DFT results

At the DFT-r2SCAN level, monoclinic AlCa$_{2}$O$_{6}$V (C2/m, No. 12) shows an ε$_{s}$ of 43.
According to DFT-HSE06, tetragonal AlAs$_{4}$CuSi$_{2}$ (I-42m, No. 121) has an atomic volume of 21 Å³ per atom.
According to DFT-PBEsol, CaPd3Be2 (P6/mmm) has a ΔE$_{f}$ of -0.6 eV/atom.
At the HSE06, of the electrons alone, at long wavelengths level, half-Heusler LiSbZn shows a double refraction of 0.000 and a refraction index of 3.730.
At the DFT-r2SCAN level, MnTiO3 (Pnma) shows a frequency of the softest optical mode at the Brillouin-zone center of -100 cm-1 and a highest Γ-point phonon frequency without LO–TO splitting of 767 cm-1. Experimentally, MnTiO3 (ilmenite, R-3) has a highest zone-centre phonon of 684 cm⁻¹ (ceramic, 300 K, Raman spectroscopy).
According to r2SCAN+rVV10, monoclinic HfI$_{6}$Rb$_{2}$ (P2$_{1}$/c, No. 14) has an effective mass of electrons of 1.69 m_e.
According to DFT-r2SCAN, Li11O4(PO4) (P-42m) has a theoretical density of 2.24 g/cm3, an energy relative to competing phases of 164 meV per atom and a cohesive energy of 4.23 eV/atom.
At the r2SCAN's bands with HSE06's correction to the gap (with spin-orbit coupling) level, monoclinic I$_{2}$Pt (P2$_{1}$/c, No. 14) (temperature: 300, carriers: electrons, doping: 19) shows a calculated band gap including spin-orbit coupling of 1.46 eV.